{"compound": "trigonal Fe2Ni", "space_group": "P-3m1", "system": "(10-11) face, 4.0 Å film", "method": "GGA-PBE", "net magnetization [μB per atom]": 2.11}
{"compound": "tetragonal ordered Sc0.5Ga0.5N", "space_group": "P-4m2", "system": "substitutional O impurity at the N site (O_N), 6.25% O", "method": "GGA-PBEsol", "unit-cell edge length a [Å]": 3.323, "c lattice constant [Å]": 4.674, "average distance from the dopant site to its 4 nearest neighbors [Å]": 2.092, "ΔV_atom/V_atom [%]": 0.774}
{"compound": "monoclinic NiCr2Te4", "space_group": "C2/m", "system": "(001) face, 17.9 Å film", "method": "WC", "E_vac − EF [eV]": 4.57}
{"compound": "hexagonal ordered Ta0.5Nb0.5N", "space_group": "P-6m2", "system": "(11-20) face, 5.9 Å film", "method": "r2SCAN+SOC", "E_vac − EF [eV]": 3.91}
{"compound": "trigonal CoNi3Ag4Cu8", "space_group": "P3m1", "method": "PET-OMat-S (machine-learned potential)", "VRH shear modulus G [GPa]": 47.41, "E_VRH [GPa]": 127.2, "single-crystal elastic constant C11 [GPa]": 208.7, "single-crystal elastic constant C12 [GPa]": 115.8, "single-crystal elastic constant C13 [GPa]": 84.08, "single-crystal elastic constant C33 [GPa]": 219.8}
{"compound": "SiGe5N8", "space_group": "Pm", "system": "neutral Cu interstitial, 28-atom cell, from the pure elements", "method": "WC", "remark": "doubtful: it includes the strain energy of another functional's geometry", "formation energy [eV]": 3.16}
{"compound": "trigonal AlBN2", "space_group": "P3m1", "system": "(11-20) face, 4.3 Å film", "method": "PET-MAD-S 1.6+D3(BJ) (machine-learned potential)", "surface energy per unit area [J m-2]": 1.74}
{"compound": "Au", "space_group": "Fm-3m", "system": "(111) surface, 21.2 Å film", "method": "r2SCAN+D3(BJ)", "remark": "doubtful: it includes the strain energy of another functional's geometry", "surface energy per unit area [J m-2]": 1.26, "measured": "Au (Fm-3m): mean surface energy = 1.41 J/m² (at melting point, in vacuum, zero creep)"}
{"compound": "Sn2SbCl", "space_group": "R-3m", "method": "GGA-PBE", "mean atomic volume [Å^3/atom]": 30.7}
{"compound": "monoclinic SnSTe", "space_group": "Pm", "system": "atomically thin sheet, 1 layer", "method": "PBE+D3(BJ)", "remark": "doubtful", "E_vac − EF [eV]": 5.52}
{"compound": "Ta6C5Si", "space_group": "C2/m", "method": "PET-OMAD-S (machine-learned potential)", "compression modulus [GPa]": 270}
{"compound": "CdZnSSe", "space_group": "R3m", "system": "(11-20) surface, 8.0 Å film", "method": "r²SCAN", "calculated smallest direct gap [eV]": 2.147, "measured": "Cd0.5Zn0.5S0.5Se0.5 (wurtzite, P63mc): band gap = 2.43 eV (film, 300 K, optical transmission)"}
{"compound": "scheelite-type HfGeO4", "system": "(001) face, 10.5 Å film", "method": "r²SCAN", "remark": "doubtful: it includes the strain energy of another functional's geometry", "surface energy per unit area [J m-2]": 1.18}
{"compound": "orthorhombic FeB4", "space_group": "Pnnm", "system": "(010) face, 7.9 Å film", "method": "GGA-PBE", "remark": "doubtful", "mean density of states in a window of roughly ±0.2 eV centred on EF [states/eV per atom]": 0.377}
{"compound": "monoclinic ordered Sn3Ge1.5Si0.5Pb", "space_group": "C2", "method": "PET-OMat-S (machine-learned potential)", "formation enthalpy [eV atom⁻¹]": 0.13}
{"compound": "BaPtSi3", "space_group": "I4mm", "system": "(100) surface, 6.6 Å film", "method": "AM05", "E_vac − EF [eV]": 3.34}
{"compound": "Y2ScAlN4", "space_group": "I4/mmm", "method": "GGA-PBEsol", "formation enthalpy [eV atom⁻¹]": -1.51}
{"compound": "tetragonal Co2NiSi6", "space_group": "I4/mmm", "system": "(100) face, 3.8 Å film", "method": "GGA-PBEsol", "remark": "doubtful: the cell's symmetry or starting geometry may have kept it from a lower structure", "mean density of states in a window of roughly ±0.2 eV centred on EF [states/eV per atom]": 0.470}
{"compound": "HfZrTiN3", "space_group": "P3m1", "system": "Mo substituting for Ti, under +3% of biaxial strain in the (0001) plane, 1 in 4", "method": "LDA", "remark": "doubtful: it includes the strain energy of another functional's geometry", "ΔE_sub [eV]": 2.74}
{"compound": "HfZrS4", "space_group": "P2/m", "system": "sheet, 1 layer", "method": "vdW-DF-cx", "remark": "doubtful", "electron effective mass [mₑ]": 0.40}
{"compound": "BiSbSe3", "space_group": "C2/m", "system": "sheet, 1 layer", "method": "revPBE+D3(BJ)", "ionization potential (IP) [eV]": 5.58}
{"compound": "trigonal NbSi2C3", "space_group": "P3m1", "method": "SCAN", "mean density of states in a window of roughly ±0.4 eV centred on EF [states/eV per atom]": 0.334}
{"compound": "MnP-type NiGe", "system": "(100) face, 8.1 Å film", "method": "r²SCAN", "E_vac − EF [eV]": 4.75}
{"compound": "trigonal TaPtS2Se2", "space_group": "P-3m1", "method": "PBE+D3(BJ)", "mean density of states in a window of roughly ±0.4 eV centred on EF [states/eV per atom]": 0.309}
{"compound": "tetragonal LiAg", "space_group": "I4_1/amd", "system": "(001) face, 4.5 Å film", "method": "PBEsol+D3", "E_vac − EF [eV]": 3.36}
{"compound": "rhombohedral PbCdSeTe", "space_group": "R3m", "method": "LDA", "VRH shear modulus G [GPa]": 24.84, "E_VRH [GPa]": 65.46, "single-crystal elastic constant C11 [GPa]": 92.97, "single-crystal elastic constant C12 [GPa]": 42.16, "single-crystal elastic constant C13 [GPa]": 46.85}
{"compound": "trigonal ordered Ge0.25Si0.75C", "space_group": "P3m1", "system": "neutral vacant Ge site (Va_Ge), 32-atom cell", "method": "GGA-PBE", "remark": "doubtful: the moment doesn't fit the electron count, so bands are partly filled on this k-mesh", "total magnetic moment per cell [μB]": 0.563, "maximum atom-resolved spin moment [μB]": 0.162}
{"compound": "trigonal ordered MoS0.75Se1.25", "space_group": "P3m1", "system": "substitutional Sb impurity at the S site (Sb_S) (site 3 of 3), 1 in 9", "method": "PET-MAD-S 1.6+D3(BJ) (machine-learned potential)", "ΔE_sub [eV]": 1.91}
{"compound": "CdMg4S5", "space_group": "Cm", "system": "neutral S vacancy (site 4 of 5), 30-atom cell", "method": "GGA-PBEsol", "calculated largest energy gap near the Fermi level [eV]": 2.216, "calculated energy separation between the highest filled and lowest empty states [eV]": 2.216}
{"compound": "monoclinic NbWS4", "space_group": "Cm", "method": "LDA", "mean density of states in a window of roughly ±0.2 eV centred on EF [states/eV per atom]": 0.459}
{"compound": "tetragonal Mo5Si3", "system": "substitutional In impurity at the Si site (In_Si) (next to 8 Mo and 2 Si), 16.7% In", "method": "r²SCAN", "mean density of states in a window of roughly ±0.4 eV centred on EF [states/eV per atom]": 0.548}
{"compound": "NiAs-type PdSb", "method": "revPBE", "remark": "doubtful: it includes the strain energy of another functional's geometry", "formation enthalpy [eV atom⁻¹]": -0.30}